When rutile SnO2 [P42/mnm] is calculated with optB88-vdW, the volume is 12.7 Å³/atom. In the lab, it shows a volume of 11.92 Å³/atom (diffraction).
We ran BLYP on MgAg2SiS4 [I-4] (remark: without LO-TO splitting) and found that its maximum zone-center phonon frequency (no LO-TO splitting) is 450 cm-1.